First-principles data

We ran LDA on SnSe2 (Fd-3m) and found that its mean atomic volume is 26 Å3/atom. When SnSe2 (P-3m1) is measured, the volume is 25.73 Å³/atom (diffraction). We ran HSE03 on ordered Sc0.75Al0.25N (Pm) (on the lattice of In3AlN4) and found that its computed smallest direct gap is 3.975 eV. We ran PBE on SrNbO3 (Pm-3m) and found that its DOS at the Fermi level is 0.236 states/eV per atom. When a nanosheet of PbO (+1% uniaxial strain along a shortest lattice vector) is calculated with PBEsol, the computed smallest direct gap is 2.884 eV. We ran PBEsol on Mg3ZnS4 (C2/m) and found that its m_e* is 0.33 m_e. When HfMoP2 (Imm2) (-0.8% uniaxial strain along [001]) is calculated with PBE, the mean atomic volume is 16 Å3/atom. We ran LAK on CuMnTe2 (R-3m) and found that its magnetic moment per atom is 1.0 μB per atom. We ran r2SCAN on PtPdNi2Ge4 (Pm) (-1% biaxial strain in the (001) plane) and found that its longest Pt–neighbour distance in the first coordination sphere is 2.942 Å and its strain perpendicular to the (001) plane is 1.089 %.